{"compound": "β-K2SO4-type Tl2SeO4", "method": "vdW-DF3-opt2", "theoretical E_g (direct) [eV]": 3.14}
{"compound": "zinc-blende GaAs", "space_group": "F-43m", "system": "on the r2SCAN structure", "method": "PBE0", "theoretical E_g (direct) [eV]": 1.93, "expt.": "band gap = 1.43 eV (zincblende)"}
{"compound": "KAg2SbS3", "space_group": "P-1, #2", "system": "r2SCAN-optimized structure", "method": "evGW0", "theoretical E_g (direct) [eV]": 3.01}
{"compound": "BiTeCl", "space_group": "P63mc, #186", "method": "HSEsol", "theoretical E_g (direct) [eV]": 1.86, "expt.": "band gap = 0.77 eV (an absorption edge that doping may raise slightly, at 5 K, by infrared transmission, on thin flakes)"}
{"compound": "CdP4", "space_group": "P21/c, #14", "system": "r2SCAN-optimized structure", "method": "DD-r2SCANH with spin-orbit coupling", "theoretical E_g (direct) [eV]": 1.20, "expt.": "band gap = 0.91 eV"}
{"compound": "Ba4B11O20F", "space_group": "Cmc21, #36", "method": "r2SCANh", "theoretical E_g (direct) [eV]": 6.46}
{"compound": "InGaO3 II", "system": "r2SCAN-optimized structure", "method": "G0W0 from HSE06", "theoretical E_g (direct) [eV]": 4.48, "expt.": "InGaO3 (β-Ga2O3 type, C2/m): band gap = 3.3 eV (approximate)"}
{"compound": "Sn2P2S6", "space_group": "Pc", "method": "r2SCAN+D4", "theoretical E_g (direct) [eV]": 2.36}
{"compound": "Pb2MnO4", "space_group": "P-421c, #114", "method": "B3LYP", "theoretical E_g (direct) [eV]": 3.08}
{"compound": "K2S", "space_group": "Fm-3m, #225", "system": "geometry: r2SCAN-rVV10", "method": "DD-RSH-CAM", "theoretical E_g (direct) [eV]": 5.10}
{"compound": "triclinic CuWO4", "space_group": "P-1, #2", "system": "r2SCAN-optimized structure", "method": "LAK", "theoretical E_g (direct) [eV]": 1.63}
{"compound": "wulfenite (PbMoO4)", "space_group": "I41/a", "method": "r²SCAN", "theoretical E_g (direct) [eV]": 3.14}
{"compound": "Ba6Al4(B6O13)(B6O14)(BO3)2", "space_group": "P-1, #2", "method": "vdW-DF-cx", "theoretical E_g (direct) [eV]": 4.72}
{"compound": "Bi4GeTe7", "space_group": "P-3m1, #164", "system": "geometry: r2SCAN-rVV10", "method": "CAM-B3LYP", "theoretical E_g (direct) [eV]": 2.99, "expt.": "band gap = 0.21 eV (powder, temperature dependence of resistivity in the intrinsic region)"}
{"compound": "cerussite (PbCO3)", "space_group": "Pnma, #62", "method": "HSE", "theoretical E_g (direct) [eV]": 4.90, "expt.": "band gap = 4.4 eV"}
{"compound": "stannite-type Cu2CdSnSe4", "method": "r2SCAN0", "theoretical E_g (direct) [eV]": 1.58, "expt.": "band gap = 0.96 eV"}